Computed values

With HSE, we obtain for tetragonal germanium disulphide(110) surface (space group I-42d) (9.8 Å thick film) a theoretical smallest direct gap of 3.086 eV.
With GGA-PBEsol, we obtain for CuAuCs2O2(010) surface (space group C2/m) (11.6 Å thick film) a theoretical smallest direct gap of 0.907 eV.
With PBE+D3, we obtain for GeSiO4 (space group P21) a theoretical smallest direct gap of 3.943 eV.
Calculations on a (110) thin film of indium monophosphide (film thickness ~8 Å) with HSE yield a theoretical smallest direct gap of 2.042 eV.
With HSE, we obtain for a two-dimensional (2D) nanosheet of boron nitride (space group P-6m2) (2-layer-thick film) a theoretical smallest direct gap of 5.936 eV. In experiments on BN (hexagonal (layered), P63/mmc), the smallest direct gap is 6.42 eV (film, 300 K, photocurrent excitation spectroscopy).
With HSE06@PBE, we obtain for the (010) surface of InGaN2 (space group Cm) (5.0 Å film) a theoretical smallest direct gap of 1.661 eV. Experiment gives In0.5Ga0.5N (alloy, wurtzite, P63mc) a band gap of 1.75 eV (film, 295 K, optical absorption).
Calculations on Sc2GeHfO7(010) surface (space group Cm) (4.4 Å thick film) with HSEsol yield a theoretical smallest direct gap of 4.976 eV.
Calculations on hexagonal diamond elemental silicon(11-20) surface (film thickness: 7.6 Å, termination: H) with DFT-LDA yield a theoretical smallest direct gap of 1.878 eV. When bulk Si (Fd-3m) is measured, the smallest direct gap is 3.37 eV (0 K, at Gamma point).
With HSE, we obtain for W2Se3S (space group Cm) a theoretical smallest direct gap of 1.872 eV.
Calculations on ZnCd2S2Se(11-20) surface (space group P3m1) (8.3 Å thick film) with DFT-LDA yield a theoretical smallest direct gap of 1.533 eV.
With HSE, we obtain for the (0001) surface of α-quartz SiO2 (space group P3221) (5.5 Å film) a theoretical smallest direct gap of 5.356 eV. In the lab, bulk SiO2 (P42/mnm) shows an optical gap of 8.75 eV (single crystal, 290 K, optical absorption threshold).
With vdW-DF-cx, we obtain for hafnium titanate(010) surface (space group Pc) (5.0 Å thick film) a theoretical smallest direct gap of 3.309 eV.
Calculations on Al2SrSi2(11-20) surface (space group P-3m1) (8.4 Å thick film) with GGA-PBE yield a theoretical smallest direct gap of 0.800 eV.
With DFT-LDA, we obtain for Al2NP(11-20) surface (space group P3m1) (3.5 Å thick film) a theoretical smallest direct gap of 2.693 eV.
With GGA-PBEsol, we obtain for a two-dimensional (2D) nanosheet of TiHfS4 (space group P2/m) (2-layer-thick film) a theoretical smallest direct gap of 0.297 eV.
With GGA-PBEsol, we obtain for ZnHgCdS3(11-20) surface (space group P3m1) (8.0 Å thick film) a theoretical smallest direct gap of 1.453 eV.
With HSE06@PBE, we obtain for ZnSn3O4 (space group Pmm2) a theoretical smallest direct gap of 2.286 eV.
Calculations on Pb2STe(11-20) surface (space group R-3m) (8.7 Å thick film) with DFT-LDA yield a theoretical smallest direct gap of 1.094 eV.
With PBEsol+D3(BJ), we obtain for a two-dimensional (2D) nanosheet of cadmium dichloride (space group R-3m) (2-layer-thick film) a theoretical smallest direct gap of 3.762 eV. Measurements on bulk CdCl2 (R-3m) find a band gap of 6.4 eV (single crystal, near-normal-incidence reflectance).
Calculations on tripotassium phosphide(0001) surface (space group P63/mmc) (15.2 Å thick film) with PW91 yield a theoretical smallest direct gap of 0.366 eV.
Calculations on antifluorite dipotassium monoxide(110) surface (4.5 Å thick film) with HSE yield a theoretical smallest direct gap of 1.723 eV.
Calculations on gamma-TaNO(100) surface (18.6 Å thick film) with GGA-PBEsol yield a theoretical smallest direct gap of 2.249 eV. When bulk TaNO (C2/m) is measured, the smallest direct gap is 2.59 eV (powder, optical).
With PBE+D3(BJ), we obtain for wurtzite cadmium(II) telluride a theoretical smallest direct gap of 0.605 eV. When CdTe (P63mc) is measured, the band gap is 1.47 eV (film, UV-Vis absorption).
With HSE06@PBE, we obtain for a sheet of MoSTe (space group R3m) (1 layer) a theoretical smallest direct gap of 1.897 eV.
Calculations on HgCd2STe2(010) surface (space group Imm2) (4.5 Å thick film) with DFT-LDA yield a theoretical smallest direct gap of 1.155 eV.
With HSE06@PBE, we obtain for a two-dimensional (2D) nanosheet of 2H-tungsten(IV) telluride (2-layer-thick film) a theoretical smallest direct gap of 1.449 eV.
With PBE0@PBE, we obtain for wurtzite beryllium monoxide(11-20) surface (8.1 Å thick film) a theoretical smallest direct gap of 8.329 eV. As measured, bulk BeO (wurtzite, P63mc) has a band gap of 10.6 eV.
With SCAN, we obtain for GaInPAs(11-20) surface (space group R3m) (4.1 Å thick film) a theoretical smallest direct gap of 2.071 eV.
Calculations on a two-dimensional (2D) nanosheet of ZrPbBr6 (space group P312) (3-layer-thick film) with HSE06@PBE yield a theoretical smallest direct gap of 3.938 eV.
With HSE06@PBE, we obtain for a (001) thin film of magnesium telluride (about 12 Å thick, with selenium in place of the outermost tellurium) a theoretical smallest direct gap of 1.776 eV.
With HSE06@PBE, we obtain for a sheet of SnGeSeTe (space group Pm) (3 layers) a theoretical smallest direct gap of 0.870 eV.
With r²SCAN, we obtain for the (11-20) surface of SnGe2Se2Te (space group P3m1) (4.2 Å film) a theoretical smallest direct gap of 1.389 eV.